DFT results

Q: What does GGA-PBEsol give for the (100) surface of LiSc [P4/nmm] (4.8 Å film)?
A: The average distance from each atom to its closest neighbor is 2.951 Å, the extent of the slab's atomic coordinates along the surface normal is 4.479 Å and the shortest interatomic distance is 2.740 Å.

In the lab, Ag3AsO4 (P-43n) shows a formation enthalpy of -634.29 kJ/mol (298.15 K).
Q: What does GGA-PBE give for trisilver arsenate [P-43n]?
A: The ΔEf is -0.6 eV per atom.

Task: estimate the PET-OMAD-S (machine-learned potential) result for TaNbSe8 (1 0 0) [P422] (18.0 Å film).
Answer: γ_surf 0.1 J/m²

Task: estimate the GGA-PBE result for LaBr2Cl [Pm] (remark: doubtful).
Answer: electron effective mass m* 6.15 m0

In experiments on SnSe (alpha phase monolayer, staggered black-phosphorus type, Pnma), the band gap is 2.12 eV (monolayer, film, 4.2 K, scanning tunneling spectroscopy).
Task: estimate the rev-vdW-DF2 result for a 2D sheet of α-stannous selenide (4 layers).
Answer: calculated band-gap energy 0.7 eV

Task: estimate the GGA-PBEsol result for a (010) slab of tin(IV) oxide (about 12 Å thick).
Answer: EA 6.4 eV

Experimentally, bulk MgO (NaCl type, Fm-3m) has a band gap of 8.0 eV.
Q: What does SCAN give for magnesium monoxide (0 0 1) (10.6 Å film)?
A: The calculated band-gap energy is 4.3 eV.

Task: estimate the LAK result for a 2D sheet of GeSSe [P3m1] (1 layer) (remark: doubtful).
Answer: EA 5.3 eV